[r2SCAN] rhombohedral NiCoVSi3 (R3m, #160), +3.6% uniaxial strain along [0001], other dimensions held: mean NN distance = 2.336 Å, distance from vanadium to the closest atom in its first coordination shell = 2.319 Å, maximum first-shell V–neighbour separation r_max = 2.716 Å
[PBE0] cubic ZrO2 (Fm-3m): computed direct band gap = 6.210 eV [experiment: ZrO2 (monoclinic, P21/c): smallest direct gap = 5.3 eV (electron energy loss spectroscopy)]
[rSCAN] trigonal CrLiPBr (P3m1, #156), +4.5% biaxial strain in the (0001) plane: net magnetic moment μ = 0.75 μB/atom
[PBE] Ba3SrO4 (Pm-3m): atomic volume = 20.6 Å3/atom
[PBE] hexagonal Mg2Ca (P6_3/mmc, #194): average DOS within approximately ±0.4 eV of the Fermi level = 0.680 states/eV per atom
[rSCAN] tetragonal Zn3Ge2 (P4/mbm, #127), at 12 GPa: average DOS within approximately ±0.2 eV of the Fermi level = 0.315 states/eV per atom
[LDA] ilmenite TiFeO3 (R-3), +1.2% biaxial strain in the (0001) plane: net magnetic moment μ = 0.80 μB/atom
[PBEsol] rhombohedral AlVO3 (R3c, #161), no spin (remark: doubtful: it includes the strain energy of another functional's geometry): energy difference E − EFM (reference initialized as FM) = 529.0 meV per V atom
[mBJ] monoclinic Ge6SSe2Te3 (C2/m, #12): computed band gap = 0.50 eV
[r2SCAN] orthorhombic ScCuSiO4 (I2_12_12_1, #24), at 3 GPa: electron effective mass m* = 0.67 m0
[PBE] monoclinic HgCd2BeTe4 (Pm, #6), +1.5% biaxial strain in the (010) plane, other dimensions held: orientationally averaged effective hole mass (harmonic average) = 0.126 m0, energy relative to the unstrained structure = 3.788 meV/atom, mean biaxial stress (tension positive) = 1.308 GPa
[PET-OMat-S (machine-learned potential)] cubic Ba (Im-3m, #229): Voigt–Reuss–Hill shear modulus = 3.98 GPa, VRH Young's modulus = 10.34 GPa, c11 = 10.00 GPa, c12 = 7.90 GPa, c44 = 8.85 GPa, Poisson's ratio (Voigt–Reuss–Hill average) = 0.299 [experiment: shear modulus = 4.9 GPa (bcc), Young's modulus = 12.8 GPa (bcc, 300 K, annealed), C11 = 12.6 GPa (single crystal), C12 = 8 GPa (single crystal), C44 = 10 GPa (bcc), Poisson's ratio = 0.276 (bcc (A2))]
[PBEsol] monoclinic In4PAs2Sb (Pm, #6): ΔEf = -0.13 eV atom⁻¹
[PBEsol] trigonal Sn3Cu7Ag2 (P3m1, #156): ΔEf = 0.06 eV atom⁻¹
[PBEsol+D3(BJ)] 3C-GaP, -2% biaxial strain in the (001) plane: lowest zone-center optical phonon frequency (negative if imaginary) = 384.2 cm-1
[PET-OMAD-S+D3(BJ) (machine-learned potential)] full-Heusler Li2NaSb (Fm-3m): lowest zone-center optical phonon frequency (negative if imaginary) = 161.2 cm-1
[EAM (force field)] rhombohedral AuPd (R-3m, #166), +2.25% biaxial strain in the (10-10) plane: atomic volume = 16.1 Å3/atom
[LDA] thortveitite-type V2Zn2O7, at 3 GPa: electron effective mass m* = 1.26 m0
[PBEsol] hexagonal TiO2 (P6_222, #180): computed direct band gap = 3.506 eV [experiment: TiO2 (anatase, I41/amd): smallest direct gap = 3.5 eV]
[PBE] trigonal NbSi2C3 (P3m1, #156), on the lattice of TiSi2C3 (remark: doubtful: the average over energy may be far from the value at the Fermi level itself, and can even change the other way): average DOS within approximately ±0.4 eV of the Fermi level = 0.279 states/eV per atom
[rSCAN] tetragonal SnZrPb2O6 (P4mm, #99): atomic volume = 14.0 Å3/atom
[PBE] NiAgIn4 (I422): lowest zone-center optical phonon frequency (negative if imaginary) = 51.60 cm-1
[LDA] orthorhombic NiPtFe2 (Pmmm, #47), +4.5% biaxial strain in the (010) plane, other dimensions held: average DOS within approximately ±0.2 eV of the Fermi level = 0.790 states/eV per atom, ⟨vF⟩ = 3.499 10⁵ m/s, near-EF spin polarization = -58.59 %, maximum local spin moment = 2.805 μB
[PBE+D3] tetragonal SnAg2Li (P4_2/mmc, #131) (remark: doubtful: it includes the strain energy of another functional's geometry): total energy with respect to the Fm-3m-ordered phase = 82.53 meV/atom
[PBEsol] Sc2InGaO6 (R3), -3% uniaxial strain along [0001], other dimensions held: orientationally averaged effective hole mass (harmonic average) = 1.439 m0, energy relative to the unstrained structure = 8.948 meV/atom, uniaxial stress σ (positive in tension) = -7.865 GPa
[PBE] orthorhombic AlGa3P2Sb2 (Pmm2, #25): length of lattice vector a = 4.137 Å, lattice parameter b = 4.140 Å, c lattice constant = 11.75 Å, density = 4.468 g/cm³, mean NN distance = 2.493 Å
[r2SCAN] tetragonal Nb4NaO5F (P4/mmm, #123), -1% biaxial strain in the (001) plane: average DOS within approximately ±0.4 eV of the Fermi level = 0.203 states/eV per atom, energy relative to the unstrained structure = 4.556 meV/atom, mean biaxial stress (tension positive) = -5.363 GPa
[MACE-MPA-0 (machine-learned potential)] hexagonal CdS (P6_3mc, #186), on the lattice of CdSe (remark: without LO-TO splitting): maximum zone-center phonon frequency (no LO-TO splitting) = 227 cm-1 [experiment: CdS (F-43m): highest zone-centre phonon = 246 cm⁻¹ (film, 4.1 nm, 100 K, in situ resonant Raman)]
[PBE] Al3Se2S, sheet: mean NN distance = 2.399 Å, z_max − z_min of the atomic positions = 5.022 Å, length of lattice vector a = 3.712 Å, lattice parameter b = 19.25 Å, average nearest-neighbor distance at the 4-coordinate Al site = 2.465 Å
[PET-OMat-S (machine-learned potential)] orthorhombic NbVO4 (Cmmm, #65): atomic volume = 11.6 Å3/atom
[PET-OMAD-S (machine-learned potential)] Ti3C2Si MAX phase: atomic volume = 11.7 Å3/atom [experiment: volume = 11.96 Å³/atom (diffraction)]
[PBE] hexagonal CdAs (P6_3/mmc, #194): ΔEf = 0.16 eV atom⁻¹